First-principles data

Q: What does HSE06 give for AgCuHgSe$_{4}$Si in I$\bar{4}$, tetragonal?
A: The calculated E$_{gap}$ is 0.85 eV.

Q: What does r²SCAN give for the (111) surface of CuNbO3 in C2/m (remark: perhaps lowered by a distortion)?
A: The surface energy γ is 0.62 J m-2.

Q: What does r2SCAN+rVV10 give for a (105)-oriented LiRbS$_{2}$Zn surface in I$\bar{4}$m2, tetragonal?
A: The surface energy γ is 0.53 J m-2.

Task: estimate the r²SCAN result for Nd2Pd2Ag in P4/mbm.
Answer: modulus of elasticity in shear 24 GPa and modulus of elasticity 66 GPa

Q: What does phonons alone in r2SCAN, at 300 K give for AlNTi$_{2}$ MAX phase?
A: The electron mean free path at 300 K is 8.27 nm.

Task: estimate the r²SCAN result for the (100) surface of γ-TiAl in P4/mmm.
Answer: surface energy γ 2.08 J m-2

Task: estimate the PBEsol result for F$_{6}$MgPd in R$\bar{3}$, rhombohedral (element: F).
Answer: derivative of the average ¹⁹F chemical shielding with respect to volumetric strain 0.87 ppm per % and max. ¹⁹F chemical shielding span (σ$_{33}$ − σ$_{11}$) 168 ppm

Q: What does r²SCAN give for Be$_{2}$MgTe$_{3}$ in Cc, monoclinic?
A: The clamped-ion permittivity ε$_{∞}$ computed with the r2SCAN functional is 6.28.

Task: estimate the r²SCAN result for Ca$_{2}$Cu$_{15}$Li$_{2}$ in R$\bar{3}$m, rhombohedral.
Answer: heat of formation -0.09 eV per atom

Q: What does r2SCAN+rVV10 give for Mg3Nb2O8 in C2/m?
A: The heat of formation is -2.84 eV per atom.

Task: estimate the r²SCAN result for a (010)-oriented PtSn$_{4}$ surface in Ccce, orthorhombic.
Answer: E$_{vac}$ − E$_{F}$ 4.20 eV
When PtSn4 (orthorhombic PtSn4, Ccce) is measured, the work function is 4.7 eV (film, (010) face, photoemission secondary electron cut-off).

Task: estimate the HSEsol result for CuIn$_{3}$Sb$_{2}$Te$_{2}$ in P$\bar{4}$m2, tetragonal (remark: without LO-TO splitting).
Answer: top zone-centre optical mode 192 cm⁻¹

Task: estimate the Boltzmann equation in r2SCAN, with Lu's mass set to 45 result for LSO (Lu$_{2}$O$_{5}$Si) (temperature: 300, mass of: Lu, mass: 45.0).
Answer: coherence fraction κ$_{C}$/(κ$_{P}$ + κ$_{C}$) at 300 K from r2SCAN BTE calculations with one element's mass modified 15.40 %, relative weight of four-phonon processes in the scattering of heat-conducting phonons at 300 K after changing the mass of one atomic species (r2SCAN Boltzmann transport) 9.1 %, Λ$_{50}$ at 300 K (phonon BTE, r2SCAN, mass of one element changed) 21.4 nm, BTE-calculated LTC along the a axis at 300 K using r2SCAN with one element assigned a different mass 4.53 W/(m·K), b-direction κ$_{ph}$ at 300 K from the Peierls–Boltzmann equation at the r²SCAN level, with one element assigned a different atomic mass 4.83 W/(m·K) and c-axis lattice thermal conductivity at 300 K from the Boltzmann transport equation in r2SCAN with the atomic mass of one element altered 4.32 W/(m·K)

Q: What does r²SCAN give for CaO$_{7}$Ti$_{3}$ in Pnma, orthorhombic?
A: The clamped-ion permittivity ε$_{∞}$ computed with the r2SCAN functional is 3.96.

Q: What does r²SCAN give for the (100) surface of YMn2Pd9 in P4/mmm?
A: The surface energy γ is 1.63 J m-2.

Task: estimate the r2SCAN with spin-orbit coupling result for Cs$_{6}$MgS$_{4}$ in P6$_{3}$mc, hexagonal.
Answer: proportion of Rashba-type spin texture at the CB edge calculated with r²SCAN 0.00 % and r2SCAN VBM valley splitting 0.000 meV

Task: estimate the r²SCAN result for Ga$_{6}$Ir$_{7}$Y$_{4}$ in Im$\bar{3}$m, cubic.
Answer: bulk modulus 157 GPa

Q: What does Boltzmann equation in PET-MAD, on a structure that the potential relaxed and DFT didn't give for pseudowollastonite-type O$_{3}$SiSr (temperature: 300)?
A: The ratio of coherences' conductivity κ$_{C}$ to total lattice thermal conductivity at 300 K (Boltzmann equation, machine-learned force field) is 13.09 %, the four-phonon scattering fraction for heat-carrying phonons at 300 K (BTE, MLIP) is 6.7 %, the mean free path above which phonons carry half of the heat at 300 K (Boltzmann transport, machine-learned potential) is 19.9 nm, the a-axis lattice thermal conductivity at 300 K (BTE, machine-learned potential) is 2.42 W/(m·K), the phononic thermal conductivity κ$_{ph}$ parallel to the crystallographic b axis at 300 K from the BTE with a machine learning potential (MLP) is 2.41 W/(m·K) and the MLIP-based BTE lattice thermal conductivity along c at 300 K is 2.77 W/(m·K).

Q: What does r²SCAN give for the (221) surface of Nb3Ir in Pm-3n?
A: The surface energy γ is 2.91 J m-2.

Q: What does HSE06 give for AgClF in P2$_{1}$/c, monoclinic?
A: The calculated minimum direct energy gap is 1.97 eV, the calculated density is 3.30 g/cc and the energy above the lowest-energy combination of other phases is 49 meV atom⁻¹.

Task: estimate the r²SCAN result for Be$_{4}$SeTe$_{3}$ in P$\bar{4}$m2, tetragonal.
Answer: largest eigenvalue of κ$_{lat}$ (r2SCAN, phonon BTE, T = 300 K) 44.35 W/(m·K)

Task: estimate the r2SCAN+rVV10, for the best-conducting or the mean polarisation result for Mn$_{3}$Pd$_{7}$ in Cmmm, orthorhombic (remark: above a zero of ε1 at 1.79 eV that is too damped to count).
Answer: ħω_p of the lowest plasmon (most conductive polarisation or polarisation average) 8.26 eV

Task: estimate the r2SCAN+rVV10 result for zinc-blende InP.
Answer: calculated minimum direct energy gap 1.06 eV
Experimentally, InP (F-43m) has a band gap of 1.34 eV (zinc blende, 300 K).

Q: What does r2SCAN+U give for NiO$_{6}$Pt$_{3}$ in Pbam, orthorhombic?
A: The mean free path at which the normalized cumulative κ$_{ph}$ reaches 0.5 at 300 K in r²SCAN+U BTE calculations is 118.7 nm, the four-phonon scattering fraction for heat-carrying modes at 300 K from the Boltzmann transport equation with r2SCAN+U is 4.5 % and the r2SCAN+U isotope effect P = κ$_{pure}$/κ$_{nat}$ − 1 on the lattice thermal conductivity at 300 K is 1.62 %.

Q: What does r²SCAN give for NaSe$_{2}$Y in R$\bar{3}$m, rhombohedral (temperature: 300)?
A: The largest eigenvalue of κ$_{lat}$ (r2SCAN, phonon BTE, T = 300 K) is 5.81 W/(m·K), the r2SCAN-BTE orientationally averaged lattice thermal conductivity at 300 K in the isotopically pure limit is 4.54 W/(m·K), the Γ$_{4ph}$/Γ$_{total}$ of heat-carrying phonons (r2SCAN, 300 K) is 15.6 %, the phonon mean free path at 50% cumulative lattice thermal conductivity at 300 K (BTE, r2SCAN) is 18.7 nm, the r2SCAN-BTE κ$_{l}$ ∥ a at 300 K is 5.81 W/(m·K) and the κ$_{lat}$,b (300 K, BTE, r2SCAN) is 5.81 W/(m·K).

Q: What does DD-RSH-CAM with spin-orbit coupling give for AlFGeSr in P3m1, trigonal?
A: The calculated energy by which the lowest direct gap exceeds the band gap with the DD-RSH-CAM functional is 0.83 eV.

Task: estimate the HSE06 result for O$_{4}$PbZr in P2/c, monoclinic.
Answer: calculated minimum direct energy gap 3.45 eV and calculated band gap with SOC 3.31 eV

Q: What does r2SCAN, of the electrons alone, at long wavelengths give for O$_{8}$Ta$_{2}$Zn$_{3}$ in C2/c, monoclinic?
A: The birefringence Δn is 0.071 and the real part of the refractive index is 2.039.

Q: What does r²SCAN give for MoN$_{6}$Sc$_{5}$ in P$\bar{1}$, triclinic?
A: The bulk modulus is 221 GPa.

Q: What does r2SCAN+U+rVV10 give for HoCrTeO6 in P-31c?
A: The heat of formation is -2.43 eV per atom.

Q: What does an independent-particle absorption spectrum (r2SCAN, shifted to HSE06's gap) give for Al$_{2}$Ga$_{4}$O$_{9}$ in P$\bar{3}$c1, trigonal?
A: The calculated absorption onset relative to the band gap is 0.17 eV, the birefringence at a wavelength of 589 nm is 0.025 and the n at 589 nm is 1.87.

Q: What does Boltzmann equation in r2SCAN give for AsCuGeS in Pca2$_{1}$, orthorhombic (temperature: 300)?
A: The lattice thermal conductivity (κ$_{xx}$ + κ$_{yy}$ + κ$_{zz}$)/3 at 300 K in r2SCAN is 9.15 W/(m·K), the smallest principal value of the lattice thermal conductivity tensor at 300 K from the Boltzmann transport equation with r²SCAN is 9.01 W/(m·K), the ratio of maximum to minimum directional lattice thermal conductivity at 300 K from the Boltzmann transport equation with the r2SCAN functional is 1.03, the mean ratio of phonon line width to phonon frequency at 300 K (DFT-BTE, r2SCAN) is 1.64 % and the relative coherence contribution to the lattice thermal conductivity at 300 K (BTE, r2SCAN) is 1.74 %.